Calculated properties

- PbMg7S6Se2 in P3m1, No. 156: HLE16 electron effective mass 1.62 electron masses
- fcc W: HSE06 calculated band gap 0.00 eV; vs observed: W (phase not stated): band gap 0 eV (a metal, no gap)
- YScAl4N6 in Pm, No. 6, +1.2% uniaxial strain along [001]: HSEsol calculated smallest direct gap 2.397 eV
- PtCu6In in P-6m2, No. 187, at 10 GPa: GGA-PBEsol volume 12.2 Å³ per atom
- Cs2NaAlI6 in P-3m1, No. 164: PET-OMat-S (machine-learned potential) formation energy -1.26 eV per atom
- LiPt4PdSb in P4/mmm, No. 123: r²SCAN density of states within about 0.2 eV of the Fermi level 0.561 states/eV per atom
- vacancy-ordered double perovskite Rb2PdBr6: rev-vdW-DF2 volume 30.8 Å³ per atom; vs observed: volume 27.94 Å³/atom (diffraction)
- RuBi4I2 in I4/m, No. 87: HSE06+D3 calculated smallest direct gap 1.080 eV